Calculated properties

Within DFT-PBE, SrAg₂Ga (R3̄m) is found to have a DOS near EF (about ±0.2 eV) of 0.501 states/eV per atom and a mean Fermi velocity ⟨vF⟩ of 6.935 10⁵ m/s.

Within DFT-PBE, hexagonal close-packed tantalum metal is found to have a DOS near EF (about ±0.2 eV) of 1.306 states/eV per atom and an E − E_bcc of 275.3 meV atom⁻¹.

When Pd (Fm-3m) is measured, the shear modulus is 44 GPa (fcc), the Young's modulus is 124 GPa (fcc), the C11 is 227 GPa (cubic, single crystal, 298 K, adiabatic) and the C12 is 176.1 GPa (0 K, low-temperature limit). palladium (Pd) was studied in DFT-PBEsol, where its DOS near EF (about ±0.2 eV) equals 2.136 states/eV per atom, its mean Fermi velocity ⟨vF⟩ equals 2.967 10⁵ m/s, its G_VRH equals 51.42 GPa, its VRH-averaged elastic modulus E equals 142.4 GPa, its single-crystal elastic constant C11 equals 245.6 GPa and its single-crystal elastic constant C12 equals 186.8 GPa.

Al₃N₂P (P3m1) was studied in vdW-DF-cx, where its DOS near EF (about ±0.2 eV) equals 0.122 states/eV per atom.

Within r²SCAN+D3(BJ), GaB₃N₂P₂ (Cm) is found to have a DOS near EF (about ±0.2 eV) of 0.149 states/eV per atom.

Within DFT (LDA), In₂SbBi (P4mm) (remark: doubtful) is found to have a DOS near EF (about ±0.2 eV) of 0.279 states/eV per atom.

ScZrTaV (Pmm2) (biaxial ε∥ = +1.5%, (001) plane) was studied in DFT-PBEsol, where its DOS near EF (about ±0.2 eV) equals 1.138 states/eV per atom, its mean Fermi velocity ⟨vF⟩ equals 3.030 10⁵ m/s, its strain energy per atom equals 4.933 meV atom⁻¹ and its direction-averaged in-plane stress σip (positive for tension) equals 2.779 GPa.

In₃AlN₂Sb₂ (Pmm2) (-0.8% strain applied along the [010] axis) was studied in PW91, where its DOS near EF (about ±0.2 eV) equals 0.354 states/eV per atom.

cubic perovskite BaMoO3 (Pm-3m) (+1% biaxial strain in the (110) plane) was studied in DFT-PBEsol, where its DOS near EF (about ±0.2 eV) equals 0.371 states/eV per atom, its strain energy per atom equals 2.252 meV atom⁻¹ and its direction-averaged in-plane stress σip (positive for tension) equals 3.099 GPa.

Within DFT-PBEsol, Pd2InSb (Pmma) (+2% biaxial strain in the (010) plane, other dimensions held) is found to have a DOS near EF (about ±0.2 eV) of 0.494 states/eV per atom.

Si3CGe2 (P3m1) (-3% biaxial strain in the (0001) plane) was studied in GFN1-xTB (tight binding), where its DOS near EF (about ±0.2 eV) equals 0.142 states/eV per atom, its strain energy per atom equals 18.57 meV atom⁻¹ and its direction-averaged in-plane stress σip (positive for tension) equals -5.327 GPa.

CaSn (Cmcm) (-2% uniaxial strain along [001]) was studied in DFT-PBE, where its DOS near EF (about ±0.2 eV) equals 0.485 states/eV per atom, its strain energy per atom equals 2.600 meV atom⁻¹ and its uniaxial stress σ (positive in tension) equals -1.317 GPa.

Ag₃Cu₃Sn₂ (Pmm2) was studied in vdW-DF-C09, where its DOS near EF (about ±0.2 eV) equals 0.272 states/eV per atom.

Na₂MnNiO₄ (I4̄m2) (biaxial ε∥ = -0.8%, (100) plane) was studied in DFT-PBE, where its DOS near EF (about ±0.2 eV) equals 0.266 states/eV per atom, its spin polarization around the Fermi energy equals 25.70 % and its maximum atom-resolved spin moment equals 3.348 μB.

Within DFT (LDA), LaPd₂P₂ (I4/mmm) is found to have a DOS near EF (about ±0.2 eV) of 0.315 states/eV per atom.

TaNb3Si3Ge (Pm) (+2.4% uniaxial strain along [001]) was studied in DFT (r2SCAN), where its DOS near EF (about ±0.2 eV) equals 0.402 states/eV per atom, its strain energy per atom equals 5.065 meV atom⁻¹ and its uniaxial stress σ (positive in tension) equals 4.044 GPa.

Within DFT-PBEsol, TiNbGe₄ (F222) is found to have a DOS near EF (about ±0.2 eV) of 0.353 states/eV per atom.

Within DFT-PBEsol, Ta₂TiC₃ (P3̄m1) (+1.5% strain applied along the [0001] axis) is found to have a DOS near EF (about ±0.2 eV) of 0.316 states/eV per atom, a strain energy per atom of 3.552 meV atom⁻¹ and a uniaxial stress σ (positive in tension) of 6.880 GPa.

NbTi₃Si₂Ge₂ (Pmmm) (+2% strain applied along the [001] axis) was studied in DFT-PBEsol, where its DOS near EF (about ±0.2 eV) equals 0.634 states/eV per atom, its strain energy per atom equals 2.397 meV atom⁻¹ and its uniaxial stress σ (positive in tension) equals 2.493 GPa.

NaSnSb (P4/nmm) was studied in DFT-PBEsol (remark: doubtful), where its DOS near EF (about ±0.2 eV) equals 0.389 states/eV per atom.

SrTl (Pm-3m) (+2.4% biaxial strain in the (001) plane, other dimensions held) was studied in DFT-PBEsol, where its DOS near EF (about ±0.2 eV) equals 0.588 states/eV per atom, its mean Fermi velocity ⟨vF⟩ equals 7.676 10⁵ m/s, its strain energy per atom equals 7.836 meV atom⁻¹ and its direction-averaged in-plane stress σip (positive for tension) equals 1.528 GPa.

WMoN₂ (P6₃/mmc) (-1.5% strain applied along the [0001] axis) was studied in DFT-PBEsol, where its DOS near EF (about ±0.2 eV) equals 0.345 states/eV per atom, its strain energy per atom equals 4.975 meV atom⁻¹ and its uniaxial stress σ (positive in tension) equals -10.49 GPa.

Within DFT (LDA), AuPb4 (Ccce) (started as Ccce) is found to have a DOS near EF (about ±0.2 eV) of 0.503 states/eV per atom.

ZrHf₂C₂Si (P3m1) was studied in RPBE+SOC, where its DOS near EF (about ±0.2 eV) equals 0.262 states/eV per atom.

Within DFT-PBEsol, B2 CoAl (Pm-3m) is found to have a DOS near EF (about ±0.2 eV) of 0.407 states/eV per atom.

Within LAK, GaAl₃Sb₄ (Pmm2) (remark: doubtful: the k-mesh, or the interpolation on it, may be too coarse) is found to have a DOS near EF (about ±0.2 eV) of 0.590 states/eV per atom.

NbWCo₆ (P6̄m2) (FM) was studied in DFT-PBEsol (remark: doubtful: the smearing may have much effect on the result), where its DOS near EF (about ±0.2 eV) equals 1.024 states/eV per atom and its maximum atom-resolved spin moment equals 0.001 μB.

AgSn (P-6m2) was studied in DFT-PBE, where its DOS near EF (about ±0.2 eV) equals 0.362 states/eV per atom and its mean Fermi velocity ⟨vF⟩ equals 11.72 10⁵ m/s.

Within DFT-PBE, B2 NiMn (at 20 GPa) is found to have a DOS near EF (about ±0.2 eV) of 0.765 states/eV per atom, a mean Fermi velocity ⟨vF⟩ of 3.533 10⁵ m/s, a spin polarization around the Fermi energy of -63.54 % and a maximum atom-resolved spin moment of 3.276 μB.

LaYCu₂Sb₄ (P4mm) ([100] axis strained by +2.4%, remaining dimensions unchanged) was studied in DFT (LDA), where its DOS near EF (about ±0.2 eV) equals 0.320 states/eV per atom, its strain energy per atom equals 5.295 meV atom⁻¹ and its uniaxial stress σ (positive in tension) equals 2.959 GPa.

Within DFT (r2SCAN), InBPAs (R3m) is found to have a DOS near EF (about ±0.2 eV) of 0.244 states/eV per atom and a mean Fermi velocity ⟨vF⟩ of 7.509 10⁵ m/s.

Experimentally, Pt (Fm-3m) has a shear modulus of 61 GPa (polycrystal, 291 K, pure, cast), a Young's modulus of 170 GPa (fcc), a C11 of 346.7 GPa (fcc, 298 K) and a C12 of 251 GPa (fcc). platinum (Pt) was studied in DFT (r2SCAN), where its DOS near EF (about ±0.2 eV) equals 1.753 states/eV per atom, its mean Fermi velocity ⟨vF⟩ equals 4.271 10⁵ m/s, its G_VRH equals 53.36 GPa, its VRH-averaged elastic modulus E equals 150.3 GPa, its single-crystal elastic constant C11 equals 332.9 GPa and its single-crystal elastic constant C12 equals 244.7 GPa.